DFT results

We ran HSE06@PBE on the (11-20) surface of LiGaAsI (space group R3m) (8.3 Å film) and found that its ionization energy is 5.56 eV.
We ran DFT (PBEsol) on a (110)-oriented slab of thallium iodide (~15 Å thick, outermost Tl replaced by In) and found that its ionization energy is 5.04 eV.
We ran DFT (PBEsol) on silicon(110) surface (d_slab = 15.5 Å, hydrogen termination) and found that its ionization energy is 4.62 eV.
When an atomically thin sheet of 3R-molybdenum disulfide (thickness 1 layer) is calculated with r²SCAN+rVV10, the ionization energy is 6.13 eV. In experiments on MoS2 (2H monolayer, P63/mmc), the ionisation energy is 6.02 eV (monolayer, UPS).
When Ge₂N₂O(110) surface (space group Cmc2₁) (d_slab = 4.9 Å) is calculated with DFT (PBEsol), the ionization energy is 6.65 eV.
We ran DFT (PBEsol) on hafnium oxide(010) surface (space group P2₁2₁2) (d_slab = 10.3 Å) and found that its ionization energy is 4.24 eV.
When an atomically thin sheet of PbSnBr₆ (space group R3) (thickness 1 layer) is calculated with DFT (r2SCAN) (remark: doubtful), the ionization energy is 7.28 eV.
We ran hybrid DFT (HSE06) on ordered AlAs₀.₅Sb₀.₅(112̄0) surface (space group R3m) (d_slab = 12.6 Å) and found that its ionization energy is 5.38 eV.
When the (10-10) surface of SnGe (space group P63mc) (11.2 Å film, hydrogen-capped) is calculated with DFT (PBEsol), the ionization energy is 4.36 eV.
We ran PBEsol+D3(BJ) on Ga₂AlAs₂Sb(010) surface (space group Imm2) (d_slab = 8.3 Å) and found that its ionization energy is 4.81 eV.
When α-cristobalite silica(001) surface (space group P4₁2₁2) (d_slab = 5.3 Å) is calculated with DFT (LDA), the ionization energy is 8.13 eV. Measurements on SiO2 (amorphous) find an ionisation energy of 9.4 eV.
We ran hybrid DFT (HSE06) on an atomically thin sheet of WMo₂S₆ (space group Cm) (2-layer) (remark: doubtful) and found that its ionization energy is 5.81 eV.
When a sheet of TiAsCl (space group P3m1) (1 layer) is calculated with rev-vdW-DF2 (remark: doubtful), the ionization energy is 5.26 eV.
When an atomically thin sheet of In₅GaTe₄Se₂ is calculated with HSE06@PBE, the ionization energy is 5.85 eV.
We ran DFT (LDA) on an atomically thin sheet of ordered W₀.₅Mo₀.₅S₂ (space group Pmmn) (3-layer) and found that its ionization energy is 5.26 eV.
When an atomically thin sheet of BiSb₃Se₄Te₂ is calculated with DFT (PBEsol), the ionization energy is 5.54 eV.